Formula; Symmetry; Case; Method; Remark; Cell volume per atom [Å^3/atom]; measured
tetragonal Ba7Sc3N2; I4/mmm; -; DFT-r2SCAN; -; 40.6; -
orthorhombic Hf2RuPdP2; Fdd2; -; DFT-PBEsol; -; 17.3; -
orthorhombic U3O8; Cmmm; +0.75% biaxial strain in the (010) plane; CHGNet 0.3.0 (machine-learned potential); -; 15.6; unstrained U3O8 (C222): volume 15.08 Å³/atom (diffraction)
monoclinic Sc5In2N7; C2/m; C2/m order with 33% unlike pairs; vdW-DF-cx; -; 11.8; -
87R-SiC; R3m; +1.5% uniaxial strain along [1-100]; DFT-r2SCAN; -; 10.4; unstrained SiC (R3m): volume 10.35 Å³/atom (diffraction)
stannite Cu2CdSnS4; I-42m; +1% uniaxial strain along [110]; DFT-r2SCAN; -; 21.3; -
orthorhombic HfNb2P; Cmcm; -; DFT-PBEsol; -; 16.9; -
CH8AsN3O4; P21/c; at 4 GPa; HSE06+D3; -; 8.0; CH8AsN3O4 (P21/c) at ambient pressure: volume 9.58 Å³/atom (295 K, diffraction)
tetragonal InN; P42/mnm; -; AM05; -; 16.2; InN (P63mc): volume 15.39 Å³/atom (diffraction)
Mg2MoInO6; R3; +1% biaxial strain in the (0001) plane; DFT-r2SCAN; -; 11.2; -
tetragonal O; P42/mnm; -; r²SCAN+D3(BJ); -; 16.7; -
orthorhombic La2BiTe; Cmme; -; DFT-HSE06; -; 35.1; -
monoclinic SnGe4C; Cm; -0.5% uniaxial strain along [001]; DFT-PBEsol; -; 20.2; -
hexagonal NiCo5Ge3; P63/mcm; -; DFT-r2SCAN; doubtful; 11.4; -
Ga4As3Bi; P-43m; -; DFT-PBEsol; -; 24.8; -
W3Mo3Pt2; P-4m2; -1.2% biaxial strain in the (001) plane; DFT-r2SCAN; -; 15.4; -
B2 CoAl; Pm-3m; -; DFT (LDA); -; 10.8; -
orthorhombic ordered Hf0.5Zr0.5Ni4As2; Cmmm; -2% biaxial strain in the (100) plane; DFT-r2SCAN; -; 12.8; -
rhombohedral CaSc2FeO6; R-3; -; DFT-r2SCAN; -; 11.8; -
rhombohedral CsTmO2; R-3m; -; OFR2; -; 17.7; -
cubic Pd7Al; Fm-3m; -; DFT-r2SCAN; -; 14.7; -
Ba2Cu2Cd2Te5; C2/m; -; PBEsol+D3(BJ); doubtful: it relaxed to a cell whose proportions differ from the given one's by over 8%; 27.8; -
tetragonal ordered LaP0.2Sb0.8; I4/mmm; +2.4% biaxial strain in the (001) plane; GAM; -; 36.6; -
cubic IrO2; Pa-3; +3% biaxial strain in the (001) plane; DFT-PBEsol; -; 10.0; unstrained IrO2 (P42/mnm): volume 10.68 Å³/atom (diffraction)
monoclinic ordered In0.6Ga0.4P0.4As0.6; Cm; -; SevenNet-0 (machine-learned potential); -; 25.7; -
trigonal TlGaSSe; P3m1; +2.25% uniaxial strain along [1-100]; rev-vdW-DF2; -; 26.2; -
MgTe; P42/mnm; -1% uniaxial strain along [100]; PET-OMat-S (machine-learned potential); -; 36.0; unstrained MgTe (P63mc): volume 32.42 Å³/atom (diffraction)
F; Cmce; at 4 GPa; r²SCAN+D3(BJ); -; 11.1; -
trigonal TaMo3Se7Te; P3m1; -; r²SCAN+D3(BJ); -; 21.3; -
trigonal Cd2Zn4Se3Te3; P3m1; -; DFT-PBEsol; -; 27.1; -
Hg2Mg3S4Se; I-4m2; -; DFT-r2SCAN; -; 24.6; -
monoclinic ordered In0.5Ga0.5Sb0.5As0.5; Cm; at 1.5 GPa; SevenNet-l3i5 (machine-learned potential); -; 28.9; -